DFT results

| formula | symmetry | case | functional | remark | result | expt. |
|---|---|---|---|---|---|---|
| ordered Sn0.5Ge0.5O2 | P21/c, no. 14 | (001) in-plane biaxial strain of +0.5% | rigid-ion Morse (force field) | - | mean atomic volume 10.7 Å3/atom | - |
| Si3GeSn2 | Imm2, no. 44 | - | DFT-PBEsol | - | calculated minimum vertical band gap 0.497 eV | - |
| InCu3O2 | P2, no. 3 | (001) in-plane biaxial strain of +2.4% | DFT (LDA) | - | ΔE vs. the undeformed cell 0.611 meV atom⁻¹; ⟨σ∥⟩ (tension positive) 0.324 GPa | - |
| La4SbBi3 | Pm-3m, no. 221 | - | DFT-PBE | - | compression modulus 46 GPa | - |
| ScZnGe | P-62m, no. 189 | - | vdW-DF-C09 | - | mean density of states in a window of roughly ±0.2 eV centred on EF 0.790 states/eV per atom; arithmetic mean of the Voigt and Reuss shear moduli 39.52 GPa; modulus of elasticity (Hill average) 103.6 GPa; second-order elastic constant C11 132.4 GPa; second-order elastic constant C12 71.97 GPa; second-order elastic constant C13 67.43 GPa | - |
| In | Fm-3m | - | MACE-MPA-0 (machine-learned potential) | - | arithmetic mean of the Voigt and Reuss shear moduli 3.27 GPa; modulus of elasticity (Hill average) 9.46 GPa; second-order elastic constant C11 31.06 GPa; second-order elastic constant C12 28.15 GPa; second-order elastic constant C44 5.58 GPa; VRH Poisson's ratio 0.446 | In (A6, I4/mmm): shear modulus = 3.68 GPa; In (I4/mmm): Poisson's ratio = 0.45 (298 K); In (tetragonal (tI2), I4/mmm): Young's modulus = 10.6 GPa (298 K) |
| B2 ScAg | - | - | DFT-PBE | - | E_f -0.28 eV/atom | formation enthalpy = -52.5 kJ/mol, or -0.272 eV/atom |
| AgCu | P4/mmm, no. 123 | +3% strain along the [001] axis, no transverse cell relaxation | MS2 | - | mean density of states in a window of roughly ±0.2 eV centred on EF 0.279 states/eV per atom; mean Fermi speed 10.13 10⁵ m/s | - |
| ScB2P3 | Cmcm, no. 63 | - | DFT (LDA) | - | mean density of states in a window of roughly ±0.4 eV centred on EF 0.312 states/eV per atom | - |
| Cs2NiP2 | Cmcm, no. 63 | - | DFT-PBE | - | E_f -0.47 eV/atom | - |
| Ca6SnSiN2 | Fm-3m | - | SCAN | - | mean density of states in a window of roughly ±0.2 eV centred on EF 0.749 states/eV per atom | - |
| In3Sb | Pm-3m | - | PET-OMat-S (machine-learned potential) | - | E_f 0.01 eV/atom | - |
| wurtzite InSb | P63mc, no. 186 | under uniaxial strain of +3.6% in the [11-20] direction | DFT-PBE | - | minimum optical phonon frequency ω_min at the Γ point (imaginary modes negative) 29.05 cm⁻¹ | - |
| AlNbO4 | P21/c, no. 14 | - | GW (G0W0@PBE) | - | calculated minimum vertical band gap 3.392 eV | - |
| ordered Sn0.5Ge0.5S1.5Se0.5 | P3m1, no. 156 | - | PET-MAD-S 1.6+D3(BJ) (machine-learned potential) | - | mean atomic volume 22.1 Å3/atom | - |
| Cs2AgBiF6 | Fm-3m, no. 225 | - | DFT-PBEsol | doubtful; without LO-TO splitting | ω_max(Γ) 437 cm⁻¹ | - |
| Cu2NiSn | Cmcm, no. 63 | - | DFT-PBE | - | longest Ni–neighbour distance in the first coordination sphere 2.873 angstrom | - |
| ZnAl2P2I2 | R3m, no. 160 | at 3 gigapascals | rVV10 | - | mean atomic volume 25.2 Å3/atom | - |
| CdAl | R-3m, no. 166 | - | DFT-r2SCAN | doubtful: the k-mesh, or the interpolation on it, may be too coarse; without LO-TO splitting | ω_max(Γ) 182 cm⁻¹ | - |
| Ta3VO8 | P2/m, no. 10 | +2% biaxial strain in (001), no Poisson relaxation | DFT-PBE | - | mean density of states in a window of roughly ±0.4 eV centred on EF 0.451 states/eV per atom; spin polarization near the Fermi level 32.77 %; maximum local spin moment 2.149 μB; ⟨σ∥⟩ (tension positive) 7.634 GPa | - |
| ordered Y3Sc0.5In0.5N4 | C2/m, no. 12 | +2.4% strain along the [001] axis, no transverse cell relaxation | DFT (LDA) | - | ΔE vs. the undeformed cell 7.762 meV atom⁻¹; uniaxial tensile stress (negative in compression) 7.788 GPa | - |
| hexagonal-diamond Ge | P63/mmc, no. 194 | (0001) in-plane biaxial strain of +1.5% | SevenNet-l3i5 (machine-learned potential) | without LO-TO splitting | ω_max(Γ) 216 cm⁻¹ | unstrained Ge (4-layer polytype, P63/mmc): highest zone-centre phonon = 299 cm⁻¹ (powder, Raman) |
| ordered BaTi0.5Zr0.5O3 | P4/mmm, no. 123 | at 1.5 gigapascals | rigid-ion Morse (force field) | - | mean atomic volume 13.7 Å3/atom | - |
| ordered MgI1.25Br0.75 | - | 2D form, biaxial strain ε∥ = +4.5% | HSE06@PBE | - | calculated band gap 4.71 eV | - |